First-principles data

According to DFT-LDA, a neutral Ru vacancy defect (Vac_Ru) in RuNiGe4 in R-3m (24-site supercell) has a D(E) averaged from about 0.4 eV below to about 0.4 eV above E_F of 0.480 states/eV per atom.
At the DFT (PBE) level, the (010) face of Sc2TiSiO7 in Cm (t_film = 8.7 Å) shows an ionization potential (IP) of 6.36 eV.
At the PBE+D3(BJ) level, a 2D sheet of SnPtS2Se2 in C2/m (2-layer-thick film) shows a calculated lowest direct band-gap energy E_dir of 0.905 eV.
According to DFT (PBE), the (11-20) face of ordered Ga0.5Al0.5Sb in R3m (t_film = 8.8 Å) has a calculated lowest direct band-gap energy E_dir of 1.020 eV.
According to PET-OMAD-S (machine-learned potential), a neutral In vacancy defect (Vac_In) (site 2 of 4) in In4Ga3P6As in Cm (supercell size: 28 atoms, reference: pure elements) has an E_form of 4.03 eV.
As measured, PbSe (Fm-3m) has an electron affinity of 4.2 eV. According to PW91, the (001) face of rocksalt lead selenide in Fm-3m (t_film = 12.2 Å) has a conduction band minimum below the vacuum level of 3.54 eV.
According to r2SCAN meta-GGA, ScInGa2Se6 in P-3m1 has a lattice constant a of 3.947 Å and a lattice parameter c of 18.44 Å.
According to PET-OMAD-S+D3(BJ) (machine-learned potential), ordered GeAs0.5P0.5 in Cm (remark: without LO-TO splitting) has an ω_max(Γ) of 343 cm-1.
At the LAK level, Al4Zr2C5 in R-3m shows a D(E) averaged from about 0.4 eV below to about 0.4 eV above E_F of 0.144 states/eV per atom.
According to HSE06 hybrid DFT, ZrSnS2Se2 in P3m1 has a calculated maximum gap around the Fermi energy of 1.272 eV and a calculated energy gap between occupied and unoccupied states of 1.272 eV.
According to r2SCAN meta-GGA, the (010) face of ZrMo2N3 in Cmc2_1 (t_film = 7.5 Å) has a D(E) averaged from about 0.2 eV below to about 0.2 eV above E_F of 0.548 states/eV per atom.
At the DFT (PBE) level, a neutral N vacancy defect (Vac_N) (next to 1 Mo and 3 Ta) in TaWMo2N4 in P3m1 (supercell size: 32 atoms, reference: pure elements) (remark: doubtful: it includes the strain energy of another functional's geometry) shows an E_form of 1.63 eV.
According to DFT (PBEsol), the (10-10) surface of HgS in P63mc (10.8 Å film) has a γ_surf of 0.33 J/m².
At the DFT-LDA level, Ge9Sn2Si in Cm shows a density ρ of 5.361 g/cm^3, an average nearest-neighbour interatomic distance of 2.439 Å, a lattice constant a of 7.039 Å, a cell length b of 12.20 Å, a lattice parameter c of 7.034 Å and a conventional unit cell angle β of 109.5 degrees.
At the vdW-DF-C09 level, the (110) face of rocksalt tantalum carbide (t_film = 6.3 Å) shows a D(E) averaged from about 0.2 eV below to about 0.2 eV above E_F of 0.349 states/eV per atom.
According to DFT-LDA, the (110) face of α-tin in Fd-3m (film thickness: 9.4 Å, termination: H) (remark: doubtful: it includes the strain energy of another functional's geometry) has a surface formation energy with respect to the bulk and H2 molecules of 0.410 J/m².
At the DFT (PBE) level, Ti12In2GaSn in P-6m2 (remark: doubtful: it includes the strain energy of another functional's geometry) shows a mixing enthalpy with respect to P-6m2 Ti6InGa and P-6m2 Ti6InSn of -1.093 meV per atom.
At the r²SCAN+D3(BJ)-ATM level, neutral interstitial H (H_i) in HInO2 in Pmn2_1 (supercell size: 32 atoms, reference: pure elements) shows an E_form of 1.45 eV.
At the DFT (PBE) level, the (110) face of ordered InTe0.5Se0.5 in P4/mmm (t_film = 12.2 Å) shows a γ_surf of 0.13 J/m².
At the HSE03 level, Sn2SbGaTe5 in P3m1 shows a calculated bandgap of 0.00 eV.
At the DFT-LDA level, the (110) face of AlRhCo2 in Pmmm (t_film = 6.3 Å) shows a WF of 4.95 eV.
At the HSE06@PBE level, the (110) face of BeZnO2 in I-42d (t_film = 6.1 Å) shows a conduction band minimum below the vacuum level of 3.31 eV.
At the DFT (PBEsol) level, the (11-20) face of PtTe in R-3m (t_film = 4.0 Å) shows a WF of 4.50 eV.
According to DFT (PBE), the (11-20) face of Ga3SbAs2 in P3m1 (t_film = 10.4 Å) has an ionization potential (IP) of 4.74 eV.
According to DFT (PBE), P substituting for S in a sheet of WSSe (1 in 12) has a net μ_spin per cell of 1 μ_B and a largest atomic spin magnetic moment of 0.373 μ_B.
Measurements on bulk Ga2S3 (Cc) find a band gap of 3.2 eV. According to HSE06@PBE, the (010) face of alpha′-gallium(III) sulfide in Cc (t_film = 13.1 Å) has a calculated bandgap of 2.73 eV.
At the DFT (PBE) level, the (11-20) surface of CoAg in R-3m (6.8 Å film) shows a net spin moment of 0.89 μB per atom.
In the lab, GaAs (F-43m) shows a volume of 22.59 Å³/atom (diffraction). According to DFT (PBE), zincblende gallium arsenide in F-43m has a cell volume per atom of 24.0 Å3/atom.
According to DFT (PBEsol), a neutral O vacancy (site 3 of 4) in YScSi2O7 in C2 (33-atom cell, from the pure elements) has an E_form of 5.64 eV.
At the DFT (PBE) level, Ga substituting for Si in fluorite-type CoSi2 in Fm-3m (1 in 16) shows a D(E) averaged from about 0.4 eV below to about 0.4 eV above E_F of 0.414 states/eV per atom.
According to DFT (PBEsol), a slab cut parallel to the (111) plane of TiCo3 (ca. 8 Å thick) (remark: doubtful) has a spin polarization near the Fermi level of -52.35 %.
At the LAK level, the (11-20) face of bismuth antimonide in R3m (t_film = 9.0 Å) shows a conduction band minimum below the vacuum level of 4.19 eV.